Within mBEEF, LiLa₂FeO₆ (space group R3̄) (remark: not the ground state) is found to have a computed maximum gap around the Fermi energy of 1.014 eV and a computed energy gap between occupied and unoccupied states of 1.014 eV.

Within r2SCAN, the neutral point defect Cu_Ga (site 1 of 2) in CuGa₅Te₈ (space group P4̄2m) (simulation box of 28 atoms) is found to have a computed maximum gap around the Fermi energy of 0.579 eV and a computed energy gap between occupied and unoccupied states of 0.000 eV.

Within HSE06+D3(BJ), the neutral point defect Va_Br (site 2 of 2) in PtBr₂I₂ (space group P1̄) (simulation box of 30 atoms) is found to have a computed maximum gap around the Fermi energy of 1.276 eV, a computed energy gap between occupied and unoccupied states of 1.276 eV, a total magnetization of the cell of 1 μB and a highest spin magnetic moment among all atomic sites of 0.388 μB.

Within DD-r2SCANH, the point defect C_N (site 5 of 6) in BaWN₃ (space group P1) (substituted fraction x = 1/18) is found to have a computed maximum gap around the Fermi energy of 1.351 eV, a computed energy gap between occupied and unoccupied states of 1.351 eV, a total magnetization of the cell of 1 μB and a highest spin magnetic moment among all atomic sites of 0.177 μB.

Tl₂PbZrS₄ (space group C2/c) was studied in r2SCAN+rVV10, where its computed maximum gap around the Fermi energy equals 1.168 eV and its computed energy gap between occupied and unoccupied states equals 1.168 eV.

Ta substituting for Sc in wolframite-type ScNbO4 (space group P2/c) (1 in 4) was studied in DD-r2SCANH, where its computed maximum gap around the Fermi energy equals 3.282 eV, its computed energy gap between occupied and unoccupied states equals 2.030 eV, its total magnetization of the cell equals 2 μB and its highest spin magnetic moment among all atomic sites equals 0.541 μB. Experiment gives undoped ScNbO4 (monoclinic wolframite-type, P2/c) a band gap of 4.8 eV (powder, UV-vis diffuse reflectance).

Within HSE06, LiSrBO3 (space group P21/c) is found to have a computed maximum gap around the Fermi energy of 6.183 eV and a computed energy gap between occupied and unoccupied states of 6.183 eV. Experimentally, LiSrBO3 (P21/c) has an optical gap of 5.81 eV (powder, sol-gel phosphor host, Gd-doped samples studied, diffuse reflectance).

Within RS-DDH, the point defect C_N (next to 4 Ti) in ZrTi₂N₂O₃ (space group C2/m) (substituted fraction x = 1/12) is found to have a computed maximum gap around the Fermi energy of 1.526 eV, a computed energy gap between occupied and unoccupied states of 1.526 eV, a total magnetization of the cell of 1 μB and a highest spin magnetic moment among all atomic sites of 0.328 μB.

The point defect Li_Ge in ZrGeO₄ (space group I4₁/a) (substituted fraction x = 1/10) was studied in rVV10, where its computed maximum gap around the Fermi energy equals 3.427 eV and its computed energy gap between occupied and unoccupied states equals 0.000 eV.

SnHgSe₂ (space group R3m) was studied in HSE06+D3(BJ), where its computed maximum gap around the Fermi energy equals 0.714 eV and its computed energy gap between occupied and unoccupied states equals 0.714 eV.

Within HSE06, Re substituting for Sn in La2Sn2O7 (space group Fd-3m) (1 in 8) is found to have a computed maximum gap around the Fermi energy of 2.224 eV, a computed energy gap between occupied and unoccupied states of 2.224 eV and a total magnetization of the cell of 3 μB. As measured, undoped La2Sn2O7 (pyrochlore, Fd-3m) has a band gap of 4.3 eV.

Within LAK, MgSnF₆ (space group R3̄) is found to have a computed maximum gap around the Fermi energy of 6.220 eV and a computed energy gap between occupied and unoccupied states of 6.220 eV.

Within DD-PBE0, N substituting for O (site 1 of 2) in Li2H4O2BrI (space group Pmm2) (1 in 8) (remark: doubtful) is found to have a computed maximum gap around the Fermi energy of 3.210 eV.

akimotoite (MgSiO₃) was studied in vdW-DF3-opt2, where its computed maximum gap around the Fermi energy equals 5.982 eV and its computed energy gap between occupied and unoccupied states equals 5.982 eV. In the lab, MgSiO3 (enstatite, Pbca) shows a band gap of 8.8 eV (300 K, normal-incidence specular reflectance).

The point defect C_Se in chalcopyrite CuAlSe₂ (doped with 3.12% carbon) was studied in PBEsol, where its computed maximum gap around the Fermi energy equals 0.980 eV and its computed energy gap between occupied and unoccupied states equals 0.000 eV. When undoped CuAlSe2 (I-42d) is measured, the band gap is 2.65 eV.

Within HSE06, the point defect As_O (site 1 of 4) in Sr₃Sn₂O₇ (space group Cmcm) (substituted fraction x = 1/28) is found to have a computed maximum gap around the Fermi energy of 1.650 eV, a computed energy gap between occupied and unoccupied states of 1.650 eV, a total magnetization of the cell of 1 μB and a highest spin magnetic moment among all atomic sites of 0.450 μB.